Experiment gives unstrained Si (4-layer polytype, P63/mmc) a highest zone-centre phonon of 516 cm⁻¹ (powder, Raman at room temperature). PBEsol gives 2H-Si ([1-100]–[0001] shear strain: +1.5%) (remark: without LO-TO splitting) a top optical phonon of 505 cm⁻¹.
r2SCAN+SOC gives ordered AgGe2Sb2.5As0.5 in Cm an energy of formation of 0.1 eV per atom.
r2SCAN-L predicts that MgZr2In in Fm-3m has a volume of 22 Å³ per atom.
r2SCAN+D3(BJ) gives Sc2AsPSe8 in C2 (remark: doubtful) a static permittivity of 25.
PBEsol predicts that ordered AlP0.6Sb0.4 in R3m ((10-10)-plane biaxial strain: -3%) (remark: without LO-TO splitting) has a top optical phonon of 451 cm⁻¹.
r2SCAN gives Ga2CuRh4Cr in P4/mmm (at a pressure of 2.5 GPa) a volume of 13 Å³ per atom.
CAM-B3LYP+SOC predicts that HfThF8 in I-4m2 has an elastic constant C33 of 43.18 GPa, an elastic constant C44 of 16.66 GPa, a Poisson's ratio (Hill average) of 0.326, a longitudinal speed of sound in a polycrystal of 3.816 km/s, a transverse speed of sound in a polycrystal of 1.941 km/s and an elastic Debye temperature of 267.5 K.
Measurements on Sb2Se3 (Pnma) find a volume of 27.09 Å³/atom (diffraction). HISS gives Sb2Se3 in P21/m a volume of 29 Å³ per atom.
HSE12 gives RuCuAl4 in R-3m a density of states within about 0.2 eV of the Fermi level of 0.274 states/eV per atom.
SevenNet-l3i5 (machine-learned potential) gives ordered PbS0.25Se0.5Te0.25 in R3m a lowest optical phonon at the zone centre (negative if imaginary) of 27.17 cm⁻¹.
LDA gives PtCuRu2O8 in Immm an energy of formation of -1.2 eV per atom.
CAM-B3LYP gives AgYPbS2Se in Cmcm (keeping the BaYAgS2Se lattice) a calculated smallest direct gap of 4.880 eV.
TASK predicts that ZnBeS2 in P3m1 has a hole mass (harmonic mean over directions) of 0.625 m_e.
SevenNet-l3i5 (machine-learned potential) gives Fe8Sb3As in I4mm an energy of formation of 0.0 eV per atom.
SCAN+rVV10 gives HfTeSe in C2/m (at a pressure of 4 GPa) a density of states within about 0.2 eV of the Fermi level of 0.132 states/eV per atom.
RPA@r2SCAN gives In2CF2 in P-3m1 an energy of formation of -0.9 eV per atom.